compound  symmetry  case  functional  result  measured
HgTe (mercury telluride)  F-43m, no. 216  -  PET-OMat-S (machine-learned potential)  mean atomic volume 37.1 Å^3/atom  volume 33.50 Å³/atom (diffraction)
CdZn3S3Se  P3m1, no. 156  (0001) plane strained biaxially by +1.5%  PBEsol  ε_⊥ (normal to the (0001) plane) -0.996 %  -
Tl3AsO3  R3m, no. 160  -  PBEsol  calculated VBM–CBM gap 1.18 eV  -
BaCoOSe  Cmcm, no. 63  (001) plane strained biaxially by +2.4%, remaining dimensions unchanged  PBEsol  density of states N(E) averaged over approximately E_F ± 0.2 eV 0.564 states/eV per atom; spin polarisation in the vicinity of the Fermi level -69.72 %; maximum local spin moment 2.287 Bohr magnetons; E(ε) − E(0) 9.885 meV/atom; average in-plane normal stress (+ tensile, − compressive) 3.242 GPa  -